Computed values

According to r2SCAN+U, Cr2TlF6 [C2] has a calculated minimum vertical gap between the valence and conduction bands of 1.33 eV.
At the HSE06+D3 level, BiInO3 (bismuth indate) [Pnma] shows a calculated minimum vertical gap between the valence and conduction bands of 3.91 eV, a calculated energy gap including spin-orbit interaction of 3.47 eV, a density of 9.28 g/cm3 and a signed distance to the hull of all other phases (positive above) of 30 meV per atom.
According to r2SCAN+rVV10, PdMgF6 [P21/c] has a calculated minimum vertical gap between the valence and conduction bands of 2.30 eV.
According to HSE06, LiBr (lithium bromide) [F-43m] has a calculated minimum vertical gap between the valence and conduction bands of 6.17 eV. Experiment gives LiBr (Fm-3m) a band gap of 7.6 eV.
According to HSE06+D3, LuBrF2 [Cmcm] has a calculated minimum vertical gap between the valence and conduction bands of 5.68 eV, a density of 6.92 g/cm3 and a signed distance to the hull of all other phases (positive above) of 126 meV per atom.
According to r2SCAN+U, SrCaMn2O6 [P312] has a calculated minimum vertical gap between the valence and conduction bands of 2.85 eV.
According to r2SCAN+U, Co7Cu2O9 [C2/m] has a calculated minimum vertical gap between the valence and conduction bands of 1.22 eV.
At the r2SCAN+U level, V2O3F3 [P1] shows a calculated minimum vertical gap between the valence and conduction bands of 1.52 eV.
At the HSE06 level, TiLiO2 [I41/amd] shows a calculated minimum vertical gap between the valence and conduction bands of 0.96 eV.
According to r2SCAN+rVV10, PbSb2O6-type calcium metaantimonate has a calculated minimum vertical gap between the valence and conduction bands of 3.99 eV.
At the r2SCAN level, PdPtF6 [R-3] shows a calculated minimum vertical gap between the valence and conduction bands of 1.85 eV.
At the HSEsol level, AgNaBr4 [P21/c] shows a calculated minimum vertical gap between the valence and conduction bands of 1.48 eV, a density of 4.17 g/cm3 and a signed distance to the hull of all other phases (positive above) of 83 meV per atom.